Computed values

Within DFT (PBE), Y2PN in P4/mmm is found to have a volume of 19.0 Å³/atom.
Ba2ZrSnO6 in P4/mmm was studied in DFT (r2SCAN), where its volumetric mass density equals 6.640 g/cm3, its mean distance to the closest neighbouring atom equals 2.245 angstrom, its a-axis length equals 4.182 angstrom, its c-axis lattice parameter equals 8.302 angstrom and its average Ba-site bond length (4 nearest neighbors) equals 2.925 angstrom.
wurtzite AlP in P63mc was studied in DFT (r2SCAN), where its theoretical direct gap Eg,dir equals 2.930 eV. As measured, AlP (zincblende, F-43m) has a smallest direct gap of 3.63 eV (4 K, optical).
ordered Sn0.125Si0.375Ge0.5 in P3m1 was studied in PET-MAD-S 1.6 (machine-learned potential), where its ΔHf equals 0.06 eV per atom.
sinoite (Si2N2O) (at p = 10 GPa) was studied in DFT (PBE) (remark: without LO-TO splitting), where its highest optical phonon frequency at Γ equals 1058 cm^-1.
HfMoCo2Si2 in Pmc21 (under biaxial strain of -0.75% in the (001) plane) was studied in PET-MAD-S 1.6 (machine-learned potential), where its energy difference ΔE with respect to the unstrained lattice equals 1.698 meV atom⁻¹ and its average in-plane stress (σxx + σyy)/2 (tensile > 0) equals -2.763 GPa.
SOD-MgO was studied in PET-MAD-S 1.6+D3(BJ) (machine-learned potential), where its volume equals 14.3 Å³/atom. As measured, MgO (Fm-3m) has a volume of 9.44 Å³/atom (diffraction).
Within DFT (PBE), NbTiSiGe in Pmmm is found to have a volume of 16.0 Å³/atom.
Within DFT (PBEsol), ScLiSn in F-43m (remark: without LO-TO splitting) is found to have a highest optical phonon frequency at Γ of 463 cm^-1.
Within DFT (PBE), ordered CdS0.25Te0.75 in P-4m2 is found to have a CBM effective mass of 0.06 m0.
Within DFT (LDA), fcc Ir in Fm-3m is found to have a volume of 14.0 Å³/atom. In the lab, Ir (Fm-3m) shows a volume of 14.15 Å³/atom (diffraction).
Within DFT (r2SCAN), hexagonal Na2CO3 ((0001) biaxial strain, ε∥ = +4.5%, ε⊥ = 0) (remark: doubtful) is found to have a harmonic mean of the directional hole effective masses of 2.467 m0.
Within MACE-MPA-0+D3(BJ) (machine-learned potential), alpha-cristobalite SiO2 in P41212 (-0.5% uniaxial strain along [001]) is found to have an energy difference ΔE with respect to the unstrained lattice of 0.056 meV atom⁻¹ and a uniaxial stress σ (positive in tension) of -0.268 GPa.
Within PET-OMAD-S+D3(BJ) (machine-learned potential), In2GaAl2N5 in R3m is found to have a Voigt–Reuss–Hill shear modulus of 76.22 GPa, an aggregate Young's modulus Y (VRH) of 198.8 GPa, a stiffness matrix element C11 of 284.3 GPa, a stiffness matrix element C12 of 110.7 GPa, a stiffness matrix element C13 of 94.47 GPa and a stiffness matrix element C33 of 356.1 GPa.
ZrCl4 in P2/c (under uniaxial strain of -2% in the [100] direction) was studied in HSE06@PBE, where its theoretical direct gap Eg,dir equals 5.230 eV.
Ta6AuCu in Pm-3 was studied in EAM (force field), where its Voigt–Reuss–Hill shear modulus equals 41.85 GPa, its aggregate Young's modulus Y (VRH) equals 115.0 GPa, its stiffness matrix element C11 equals 266.5 GPa, its stiffness matrix element C12 equals 94.73 GPa and its stiffness matrix element C44 equals 24.69 GPa.
Within DFT (PBEsol), a sheet of FeOCl (remark: not the ground state) is found to have a density of states N(E) averaged over approximately EF ± 0.2 eV of 0.952 states/eV per atom, an electron spin polarization in an energy window around EF of -46.69 %, a mean 2D Young's modulus of 82.56 N/m and a largest local spin magnetic moment μ_spin of 3.083 μ_B.
Within MACE-MPA-0 (machine-learned potential), PbPN3 in Amm2 is found to have a volume of 15.2 Å³/atom.
w-BN in P63mc (under uniaxial strain of -1.6% in the [11-20] direction) was studied in DFT (PBE), where its mean transverse strain ε_trans equals 0.147 %.
Within PET-OMat-S (machine-learned potential), GeBiSbSe4 in I-4m2 (at p = 4.5 GPa) is found to have a volume of 25.6 Å³/atom.
Within GFN1-xTB (tight binding), ordered Si0.5Ge0.5 in Cm is found to have a volume of 23.1 Å³/atom.
ordered Sc0.5In0.5N in P4/mmm (under uniaxial strain of +2% in the [001] direction) was studied in DFT (PBE), where its lowest zone-center optical phonon frequency (negative if imaginary) equals 128.4 cm^-1.
Within DFT (LDA), Sr2ZrRuO6 in P4/mbm (+2% uniaxial strain along [110]) is found to have a mean transverse strain ε_trans of -0.529 %.
Within vdW-DF-C09, ZrPtS4 in P2/m (under uniaxial strain of +3% in the [010] direction) (remark: doubtful: it includes the strain energy of another functional's geometry) is found to have an energy difference ΔE with respect to the unstrained lattice of 8.416 meV atom⁻¹.